When AuAlSSe (I2₁2₁2₁) is calculated with GGA-PBEsol, the electron effective mass is 0.12 electron masses.

We ran r²SCAN on CaAl₂Se₄ (I422) and found that its electron effective mass is 0.42 electron masses.

When Cd₂Hg₂ZnSe₅ (R3m) (under biaxial strain of +2.4% in the (101̄0) plane) is calculated with r2SCAN0, the volume is 28 Å³ per atom.

We ran GGA-PBEsol on NbNi₃ (Pmmn) (under biaxial strain of +1.6% in the (010) plane) and found that its volume is 12 Å³ per atom. In the lab, unstrained NbNi3 (Pmmn) shows a volume of 12.32 Å³/atom (diffraction).

We ran HSE06 on LuInSe2 (R3m) and found that its formation energy is -1.4 eV per atom.

We ran PET-OMat-S (machine-learned potential) on ZrAuAl (P6₃mc) and found that its bulk modulus is 117 GPa.

When HfSSe (P3m1) (under 0.5 GPa pressure) is calculated with HSE06+D3(BJ), the computed smallest direct gap is 1.768 eV.

We ran GFN1-xTB (tight binding) on Si2CN4 (Aea2) (+0.5% biaxial strain in the (001) plane) and found that its energy relative to the unstrained cell is 0.728 meV/atom and its mean in-plane stress, positive in tension is 1.618 GPa.

When Ti₂WB₆ (R3̄m) is calculated with HISS (remark: without LO-TO splitting), the highest zone-center phonon is 918 cm⁻¹.

When MgCu4Te2Se3 (P1) is calculated with HSE06, the computed band gap is 0.0 eV.

We ran rVV10 on Hf4ZrS9Te (P3m1) and found that its density of states within about 0.4 eV of the Fermi level is 0.203 states/eV per atom, its shear modulus (Hill average) is 23.73 GPa, its Young's modulus (Hill average) is 58.91 GPa, its elastic constant C11 is 125.2 GPa, its elastic constant C12 is 25.54 GPa and its elastic constant C13 is 11.37 GPa.

When PNO2F6 (Cmmm) (at 2 GPa) is calculated with HSE06+D3 (remark: doubtful: two programs disagree under rVV10), the lattice constant b is 6.674 Å and the change in volume is -8.394 %.

We ran r2SCAN+D3(BJ) on Hf2TaSe3Te3 (P3m1) (remark: without LO-TO splitting) and found that its highest zone-center phonon is 228 cm⁻¹.

When 4H-silver (P6₃/mmc) (-1.2% [112̄0] uniaxial strain) is calculated with GGA-PBEsol (remark: doubtful), the energy relative to the unstrained cell is 0.811 meV/atom.

We ran LDA on CaCuN (P4₂/mmc) (remark: doubtful: the gap is so narrow that the bands may be crossed or inverted) and found that its computed smallest direct gap is 0.071 eV.

When OsSb2 (Pnnm) is calculated with HSE06, the computed smallest direct gap is 1.407 eV.

When TiIr (Cmmm) (under biaxial strain of -1.5% in the (001) plane) is calculated with GGA-PBEsol, the density of states within about 0.2 eV of the Fermi level is 0.768 states/eV per atom, the mean Fermi velocity is 3.812 10⁵ m/s, the energy relative to the unstrained cell is 9.453 meV/atom and the mean in-plane stress, positive in tension is -7.066 GPa.

We ran MS-B86bl on ZrGa₂Si (P4/mmm) (at the lattice parameters of ZrGa₂Al) and found that its density of states within about 0.2 eV of the Fermi level is 0.486 states/eV per atom.

We ran MS2 on HfTi2N (Cmmm) (remark: doubtful: it includes the strain energy of another functional's geometry) and found that its formation energy is -1.1 eV per atom.

When germanium dioxide (I4₁/amd) is calculated with TASK, the computed smallest direct gap is 4.850 eV. Measurements on GeO2 (rutile, P42/mnm) find a band gap of 4.68 eV.

We ran r²SCAN on Cs₂VMnF₆ (Fm3̄m) and found that its lowest optical phonon at the zone centre (negative if imaginary) is 85.74 cm⁻¹.

We ran HSE06 on AuAlTe₂ (I4̄2d) and found that its computed smallest direct gap is 1.160 eV and its hole mass (harmonic mean over directions) is 0.212 m_e.

We ran r2SCAN+SOC on RuAgZnSn (F4̄3m) and found that its volume is 16 Å³ per atom.

When SrCa₂Au₃ (P4/mmm) is calculated with HSE06, the formation energy is -0.7 eV per atom.

When TiNbVW (F4̄3m) (under 3 GPa pressure) is calculated with r²SCAN, the volume is 16 Å³ per atom.

We ran PET-OMat-S (machine-learned potential) on YLiSTe (R3̄m) and found that its volume is 25 Å³ per atom.

We ran GGA-PBEsol on MnRuRhGe (F4̄3m) and found that its bulk modulus is 238 GPa.

We ran r²SCAN on wurtzite zinc telluride (under 2 GPa pressure) and found that its volume is 28 Å³ per atom. Experiment gives ZnTe (P63mc) at ambient pressure a volume of 27.59 Å³/atom (diffraction).

When NbRh₂Hg (I4/mmm) (under biaxial strain of -1% in the (001) plane) is calculated with r²SCAN, the lattice constant a is 4.104 Å, the lattice constant c is 7.507 Å, the density is 13.11 g/cm³, the mean distance to the nearest neighbour is 2.781 Å, the shortest distance from Nb to its first shell of neighbours is 2.781 Å and the longest distance from Nb to its first shell of neighbours is 2.902 Å.

We ran AM05 on Au₅Sn (R32) and found that its volume is 18 Å³ per atom. In the lab, it shows a volume of 17.88 Å³/atom (diffraction).

We ran HSE06 on Ti2C (P-3m1) and found that its density of states within about 0.2 eV of the Fermi level is 0.425 states/eV per atom and its mean Fermi velocity is 3.959 10⁵ m/s.

We ran mBEEF on Lu₂AlGaW₂O₁₂ (P3̄) (remark: doubtful: it includes the strain energy of another functional's geometry) and found that its formation energy is -2.7 eV per atom.